First-principles data

| Formula | Theory | Volume [Å³/atom] | measured |
|---|---|---|---|
| cubic perovskite CaSnO₃ | PW91 | 13.4 | volume = 10.97 Å³/atom (diffraction) |